Simulation summary

ScMnBe4 (space group Cmmm)
functional: r2SCAN meta-GGA
volume per atom: 11.6 Å³/atom

ZrTi3Rh4 (space group Cmmm)
functional: r2SCAN meta-GGA
volume per atom: 15.4 Å³/atom

TmNi4B (space group P6/mmm)
functional: DFT (PBE)
volume per atom: 12.3 Å³/atom
experiment: volume 12.28 Å³/atom (diffraction)

LaNi (space group Cmcm)
functional: DFT (PBE)
volume per atom: 23.1 Å³/atom